In the lab, unstrained GaP0.4As0.6 (alloy, F-43m) shows a band gap of 1.91 eV (300 K). GGA-PBEsol predicts that ordered GaP0.4As0.6 [R3m] ((0001) plane strained biaxially by -3%) has a calculated bandgap of 0.84 eV.
In experiments on MnAs (P63/mmc), the ordered moment is 3.3 μB (for Mn, 4 K, neutron diffraction). LDA gives NiAs-type MnAs a density of states within about 0.2 eV of the Fermi energy of 0.817 states/eV per atom, a mean carrier speed at the Fermi energy of 3.010 10⁵ m/s, a spin polarization P close to the Fermi level of -16.86 % and a largest local magnetic moment (spin contribution) of 2.584 μ_B.
GGA-PBEsol gives Al6 Mo1 Nb1 [C2/m] (at 8 gigapascals) a density of states within about 0.2 eV of the Fermi energy of 0.405 states/eV per atom.
PBE+D3(BJ) gives In3 S1 Se2 [Cm] ((001) plane strained biaxially by -3%) a mh* (harmonic average over directions) of 0.261 m₀, a strain energy of 13.63 meV atom⁻¹ and an average in-plane stress (σxx + σyy)/2 (tensile > 0) of -2.667 GPa.
SevenNet-0 (machine-learned potential) gives Au1 I6 In1 K2 [P4/mmm] (at 6 gigapascals) an atomic volume of 34.8 Å³ per atom.
LDA gives Al2 As2 Ga1 P1 [P3m1] (+0.75% [0001] uniaxial strain) an effective mass of electrons of 0.08 m₀.
revTPSS predicts that Nb2 O5 [Pbam] (+1% uniaxial deformation along [010], cell otherwise fixed) has a mh* (harmonic average over directions) of 4.026 m₀.
PET-OMat-S (machine-learned potential) predicts that ordered Sn0.25Ge0.25Si0.5N [I-4] (remark: without LO-TO splitting) has a highest-frequency Γ mode without LO–TO splitting of 924 cm-1.
In experiments on unstrained MoN (P63mc), the volume is 10.01 Å³/atom (diffraction). GGA-PBE gives delta3-MoN (+1% [0001] uniaxial strain) an atomic volume of 10.2 Å³ per atom.
MACE-MPA-0 (machine-learned potential) predicts that CuPt-ordered In0.5Ga0.5Sb has a wavenumber of the lowest-lying optical phonon at the Brillouin zone centre (negative if imaginary) of 41.20 cm-1.
PBE+U gives Na3 O8 V3 [P-3m1] an atomic volume of 13.4 Å³ per atom.
PBE+U predicts that Cs3 F9 Fe1 Zn2 [P63/mmc] has a cell parameter a of 6.238 angstrom and a lattice parameter c of 14.87 angstrom.
Experimentally, AlN (P63mc) has a density of 3.2 g/cm³ (theoretical density). GGA-PBE predicts that layered hexagonal AlN has a cell parameter a of 3.314 angstrom, a lattice parameter c of 4.187 angstrom, a ρ_calc of 3.418 g cm⁻³, a mean nearest-neighbour distance of 1.914 angstrom, a shortest N nearest-neighbour distance of 1.914 angstrom and a largest N–ligand distance in the first coordination shell of 2.093 angstrom.
PBE+U predicts that Au7 Ca1 Gd2 Si4 [Pnnm] has a ΔEf of -0.56 eV per atom.
GGA-PBEsol gives Co7 Pd6 Pt1 [P4/mmm] (at 16 gigapascals) an atomic volume of 11.9 Å³ per atom.
LDA gives Ge2SbGaTe5 [P3m1] (-0.8% biaxial strain in the (0001) plane) a density of states within about 0.2 eV of the Fermi energy of 0.316 states/eV per atom.